formula & space group & system & functional & result & expt. \\
\hline
LaLuV2O8 & I-4m2 & +1% biaxial strain in the (001) plane, other dimensions held & HSE & calculated direct gap E_g,dir 4.636 eV; E_strained − E_unstrained 2.166 meV per atom; average of the two in-plane principal stresses (tension taken as positive) 2.407 GPa & - \\
WMoSe4 & R3m & on the lattice of WMoS4 & DD-RSH-CAM & calculated direct gap E_g,dir 2.079 eV & unstrained WMoSe4 (alloy, P63/mmc): smallest direct gap 1.56 eV (optical absorption at room temperature) \\
MgTe & F-43m & on the lattice of MnTe & QSGW & calculated direct gap E_g,dir 4.666 eV & unstrained MgTe (F-43m): band gap 3.5 eV (quoted in the Experimental column of Table 1) \\
smithsonite (ZnCO3) & R-3c & -1% biaxial strain in the (11-20) plane & DFT-LDA & calculated direct gap E_g,dir 4.602 eV & - \\